Calculated properties

crystal  symmetry  case  functional  remark  CBM depth below vacuum (semi-local functional) [eV]  ionization potential (semilocal DFT) [eV]  measured
CsHg(NO3)Cl2  P63/mmc  (10-12) surface  r2SCAN+rVV10  -  3.46  7.06  -
(001) Bi2OSe2 surface  P4/nmm  -  r2SCAN+rVV10  -  4.55  5.52  -
(10-10) wurtzite gallium nitride surface  P6_3mc  -  r2SCAN+rVV10  -  3.56  6.04  electron affinity = 4.06 eV ((10-10) face, scanning tunnelling spectroscopy in vacuum); GaN (P63mc): ionisation energy = 7.5 eV (p-type; sum of electron affinity and band gap)
zircon-type ScAsO4  I41/amd  (100) surface  r2SCAN  -  3.68  8.39  -
(21-34) Sc3GaO6 surface  R-3  -  r2SCAN  -  1.40  6.36  -
Ba2LaTaO6  C2/m  (11-1) surface  r2SCAN  edges about 1.0 eV deeper on a face of like energy  0.51  4.65  -
(101) Cd2GeS4 surface  I-42m  -  r2SCAN+rVV10  -  4.24  6.77  -
(001) Hg3Mo2O9 surface  P2_1/m  -  r2SCAN  from the mean of two unlike faces  3.88  6.43  -
YInO3  P63cm  (11-20) surface  r2SCAN+rVV10  -  3.46  6.07  -
(011) Cd2NiTeO6 surface  P2_1/c  -  r2SCAN+rVV10  about 1.3 eV more on a face of like energy  4.35  5.81  -
2H-SnS2  P-3m1  (0001) surface  r2SCAN+rVV10  -  5.23  6.82  SnS2 (P-3m1): electron affinity = 4.16 eV (single crystal, 300 K, slight surface contamination, possible band bending, XPS and IPES), ionisation energy = 6.44 eV (single crystal, 300 K, slight surface contamination, possible band bending, XPS)
(100) WSb2O6 surface  Fmm2  -  r2SCAN+rVV10  -  4.63  7.04  -
(010) Sb3AsS6 surface  Pmc2_1  -  r2SCAN+rVV10  a learned potential puts a cut that couldn't be used 0.07 J/m² lower  5.43  6.46  -
(0001) Bi2Ge2Se5 surface  P-3m1  -  r2SCAN+rVV10  the crystal distorts in a learned potential  4.77  5.20  -
PbBiO2Cl  Cmcm  (010) surface  r2SCAN+rVV10  -  4.22  6.67  -
(010) SrBiO2Cl surface  Cmcm  -  r2SCAN+rVV10  -  2.35  6.19  -